First-principles data

SiPS in Pnna was studied in DFT-r2SCAN, where its magnetization M equals 0.00 Bohr magnetons per atom.
Ge₂TeI₂ (011̄8) in R3̄m was studied in DFT-r2SCAN, where its E_surf equals 0.08 J m⁻².
Within RPBE, BeO (beryllium monoxide) in Pnma (compare: structure) is found to have a V_RPBE of 7.44 A^3/atom and a RPBE formation energy of -2.530 eV atom⁻¹. In the lab, BeO (P63mc) shows a volume of 6.90 Å³/atom (diffraction). In the lab, BeO (hexagonal, P63mc) shows a formation enthalpy of -610.9 kJ/mol (293 K).
HgGa₂ in P3̄m1 was studied in G0W0@r2SCAN, where its inelastic lifetime τ of 2 eV electrons in the G0W0 approximation equals 13.1 fs, its G0W0 electron inelastic mean free path at 2 eV equals 17.3 nm, its G0W0 electron inelastic mean free path at 5 eV equals 4.0 nm, its hot-hole lifetime at 2 eV (G0W0) equals 9.7 fs and its inelastic mean free path (IMFP) of 2 eV holes from G₀W₀ equals 12.8 nm.
Within r2SCAN+rVV10, the (010) surface plane of NbO₂ (niobium(IV) oxide) in P2₁/c is found to have an E_surf of 1.50 J m⁻².
Within DFT-r2SCAN, TcRuB₄ in Pmmn is found to have a density of 7.54 g/cm3, a signed distance to the hull of all other phases (positive above) of 6 meV atom⁻¹, a crystal binding energy relative to isolated atoms of 6.63 eV atom⁻¹ and a density of states at the Fermi energy of 0.19 per eV per atom.
antiperovskite Mn₃HgN was studied in DFT-r2SCAN, where its highest magnetic moment on any atom equals 3.42 Bohr magnetons, its saturation magnetisation μ_0M_s equals 0.61 T, its spin polarization ratio at the Fermi energy (absolute value) equals 32 % and its energy of the lowest non-ferromagnetic order relative to the ferromagnetic state equals -28.6 meV per magnetic atom.
Within DFT-r2SCAN, HfZrCu2 in P4mm is found to have a density of 9.69 g/cm3, a signed distance to the hull of all other phases (positive above) of 34 meV atom⁻¹, a crystal binding energy relative to isolated atoms of 5.10 eV atom⁻¹ and a density of states at the Fermi energy of 0.57 per eV per atom.
Within r2SCAN+rVV10, Hg2AsF6 in I4/mmm is found to have a plasma frequency along the b axis of 2.69 eV, a plasma frequency ωp along c of 0.10 eV and a plasma frequency maximized over polarization directions of 2.69 eV.
Heusler Fe₂VSi (double counting: fixed, bands: r2scan, kelvin: 600) was studied in r2SCAN+DMFT at 600 K with a fixed double counting (remark: with mostly assumed scattering), where its κel (DMFT, PM phase, T = 600 K) equals 12.8 W/m·K.
Within DFT-r2SCAN, Zr2Nb3In in P4/mmm is found to have a density of 7.86 g/cm3, a signed distance to the hull of all other phases (positive above) of 53 meV atom⁻¹, a crystal binding energy relative to isolated atoms of 5.63 eV atom⁻¹ and a density of states at the Fermi energy of 1.00 per eV per atom.
Within DFT-r2SCAN, Cs₂HfO₃ in Cmce is found to have an atomic volume of 24.6 A^3/atom.
Within DFT-r2SCAN, NiGe (nickel monogermanide) in P6̄2m is found to have a bulk elastic modulus of 147 GPa.
Within strained cells' stresses (r2SCAN), Cs₄NbInP₄ in I222 (temperature: 900, bands: hse06, carriers: holes, doping: 19) is found to have a P-wave modulus (AMSET input) of 28 GPa.
Cu5MgGe2O8 in C2/m (temperature: 300) was studied in Boltzmann equation in r2SCAN, where its mean relative phonon linewidth at 300 K (r2SCAN) equals 1.2 % and its coherence fraction κC/(κP + κC) at 300 K from r2SCAN BTE calculations equals 2.00 %.
Within Boltzmann equation in PET-MAD, on a structure that the potential relaxed and DFT didn't, Zn₃P₂O₈ in C2/c (temperature: 300) is found to have an average phonon thermal conductivity at 300 K from Boltzmann transport with an ML potential of 1.91 W/m·K, a phonon thermal conductivity in the direction of highest conductivity at 300 K from Boltzmann transport calculations with an ML potential of 2.19 W/m·K, a lowest principal lattice thermal conductivity (LTC) at 300 K from a phonon BTE calculation with a machine learning potential (MLP) of 1.44 W/m·K, a MLIP-based Boltzmann-transport lattice thermal conductivity anisotropy (highest/lowest direction) at 300 K of 1.52, an orientation-averaged phonon thermal conductivity at 300 K excluding phonon-isotope scattering (BTE with MLIP force constants) of 1.92 W/m·K and a MLIP-BTE average phonon linewidth normalized by frequency at 300 K of 3.48 %.